Calculated properties

- Re5Ga (#65), +3% biaxial strain parallel to (100): LAK density of states within about 0.2 eV of the Fermi level 0.881 states/eV per atom
- Ga3P2Sb (#8), lattice parameters set to Ga3As2Sb values: HSE06 computed smallest direct gap 0.305 eV [measured: Ga3P2Sb (alloy, F-43m): band gap = 1.7 eV (film, spectroscopic ellipsometry)]
- MnGe2I6 (#12), lattice parameters set to MgGe2I6 values: rVV10 largest spin moment on one atom 4.520 μB
- Ga3Al2As4Sb (#160), lattice parameters set to Ga3Al2P4Sb values: r²SCAN mean distance to the nearest neighbour 2.403 Å, mean distance from the As site to its 4 nearest neighbours 2.404 Å
- Ca2Y2AgAuTe6 (#38), +1% biaxial strain parallel to (001): PBEsol computed band gap 0.62 eV
- Cu2HgSiSe2S2 (#42): HSE06 hole mass (harmonic mean over directions) 0.483 m_e, energy of mixing from Cu2HgSiS4 and Cu2HgSiSe4 in the I-42m structure 6.612 meV/atom
- L12 ZrRh3 (#221), (111) in-plane biaxial strain of +3.6%, no out-of-plane cell relaxation: PBEsol density of states within about 0.2 eV of the Fermi level 0.993 states/eV per atom, mean Fermi velocity 3.960 10⁵ m/s, energy relative to the unstrained cell 62.33 meV/atom, mean in-plane stress, positive in tension 16.82 GPa
- CaPdAlSi2 (#119): PBEsol resistivity at 300 K 14.3 μΩ cm